First-principles data

crystal & space group & case & functional & remark & result & experiment \\
\hline
trigonal ZrSnSe2Te2 & P-3m1, #164 & - & r2SCAN+rVV10 & - & density of states within about 0.2 eV of the Fermi level 0.249 states/eV per atom & - \\
RuNiAl2 & P4/mmm & - & DFT (PBEsol) & - & formation energy -0.69 eV/atom & - \\
cubic SrSnO3 & Pm-3m & - & LDA (VWN) & - & calculated band gap 1.28 eV & SrSnO3 (Pnma): optical gap 3.88 eV (298 K, direct allowed transition, undoped, UV-visible absorption) \\
rhombohedral InGa6As6Sb & R3m, #160 & - & DFT (r2SCAN) & - & volume 24.4 Å³/atom & - \\
trigonal NbWMn4 & P-3m1, #164 & - & DFT (r2SCAN) & - & density of states within about 0.4 eV of the Fermi level 1.311 states/eV per atom; shear modulus (Hill average) 87.79 GPa; Young's modulus (Hill average) 239.4 GPa; elastic constant C11 415.9 GPa; elastic constant C12 248.5 GPa; elastic constant C13 212.5 GPa & - \\
trigonal In4Al2N5As & P3m1, #156 & - & r2SCAN+rVV10 & - & lattice constant a 3.308 Å; lattice constant c 19.58 Å; density 5.889 g/cm³; mean distance to the nearest neighbour 2.065 Å & - \\
trigonal Mg3Pd4Ga2 & P-3m1, #164 & - & PET-MAD-S 1.6 (machine-learned potential) & without LO-TO splitting & highest zone-center phonon 326 cm-1 & - \\
hexagonal AgVS2 & P6_3/mmc, #194 & - & rMS-RPBEl & - & formation energy -0.49 eV/atom & - \\
M'-type lutetium orthotantalate & - & (010) plane strained biaxially by +0.75% & DFT (PBEsol) & - & volume 11.9 Å³/atom & unstrained LuTaO4 (P2/c): volume 11.92 Å³/atom (diffraction) \\
rhombohedral RaPtCl6 & R-3m, #166 & (0001) plane strained biaxially by +0.75% & hybrid DFT (HSE06) & - & strain normal to the (0001) plane -0.352 % & - \\
trigonal Rb2TcF6 & P-3m1, #164 & - & DFT (PBEsol) & doubtful: the average over energy may be far from the value at the Fermi level itself, and can even change the other way & density of states within about 0.2 eV of the Fermi level 1.774 states/eV per atom & - \\
orthorhombic Ge2Si2C & Imm2, #44 & -3.6% biaxial (100) strain at constant perpendicular cell length & DFT (r2SCAN) & - & mean distance to the nearest neighbour 2.118 Å; shortest distance from Si to its first shell of neighbours 1.997 Å; longest distance from Si to its first shell of neighbours 2.291 Å & - \\
tetragonal RuCu4Al2 & I4mm, #107 & - & DFT (r2SCAN) & - & density of states within about 0.2 eV of the Fermi level 0.738 states/eV per atom & - \\
tetragonal CoAu4Ni2Cu & P4mm, #99 & - & DFT (PBEsol) & - & bulk modulus 188 GPa & - \\
tetragonal PbZn4S5 & I4/mmm, #139 & - & N12 & - & formation energy -0.32 eV/atom & - \\
orthorhombic WSnO4 & - & +4.5% [001]/[100] shear strain & r2SCAN+rVV10 & - & electron effective mass 1.03 m_e & - \\
cubic Rb3MnH6 & Fm-3m, #225 & - & BLYP & - & volume 17.8 Å³/atom & - \\
triclinic HgMn2Zn2STe4 & P1, #1 & - & hybrid DFT (HSE06) & - & magnetic moment 1.00 μB/atom & - \\
rhombohedral CaTl2MoWO8 & R3m, #160 & - & DFT (PBEsol) & - & hole mass (harmonic mean over directions) 1.181 m_e & - \\
cubic Cs2AgRhCl6 & Fm-3m, #225 & - & PBEsol+DMFT & - & largest lasting moment of a d shell in the paramagnet 0.000 μB; largest instantaneous moment of a d shell 1.097 μB & - \\
Zr3TiHf2Ge4 & Amm2 & - & TM & - & density of states within about 0.2 eV of the Fermi level 0.788 states/eV per atom & - \\
rhombohedral GeI3 & R-3, #148 & - & PBEsol+D3 & - & calculated band gap 1.35 eV & - \\
wurtzite InP & P63mc & +2.25% shear strain between [0001] and [1-100] & DFT (r2SCAN) & - & hole mass (harmonic mean over directions) 0.201 m_e; energy relative to the unstrained cell 1.155 meV/atom; shear stress 0.639 GPa & InP (P63mc): hole mass 0.25 m_e (nanostructure, in the basal plane, magneto-photoluminescence up to 29 T) \\
tetragonal Hf2IrPtCu2Al2 & P-4m2, #115 & - & MS0 & - & density of states within about 0.4 eV of the Fermi level 0.433 states/eV per atom & - \\
monoclinic SrScFe4Ge4 & C2/m, #12 & - & MACE-MPA-0 (machine-learned potential) & - & volume 16.4 Å³/atom & - \\
orthorhombic HfTa2C & Cmmm, #65 & - & SG4 & - & lowest optical phonon at the zone centre (negative if imaginary) 109.7 cm⁻¹ & - \\
tetragonal Ag4CoAl5 & P4/mmm, #123 & - & DFT (PBEsol) & - & density of states within about 0.2 eV of the Fermi level 0.351 states/eV per atom; spin polarisation near the Fermi level -8.79 %; largest spin moment on one atom 0.566 μB & - \\
SrAl6 & P4/mmm & on the lattice of SrGa6 & DFT-LDA & - & density of states within about 0.2 eV of the Fermi level 0.338 states/eV per atom & - \\
trigonal ordered TiS1.5Se0.5 & P3m1, #156 & - & PBEsol+DMFT & - & largest lasting moment of a d shell in the paramagnet 0.091 μB; largest instantaneous moment of a d shell 1.476 μB; mass enhancement of the quasiparticles 1.070 & - \\
monoclinic C7H5Bi & Pc, #7 & - & optB88-vdW & doubtful: it includes the strain energy of another functional's geometry & formation energy 0.34 eV/atom & - \\
triclinic C2H8Cl2N4Te2Zn & P-1, #2 & - & rVV10 & - & lowest optical phonon at the zone centre (negative if imaginary) 30.60 cm⁻¹ & - \\
brannerite-type zinc metavanadate & - & - & DFT (PBEsol) & doubtful & electron effective mass 1.64 m_e & - \\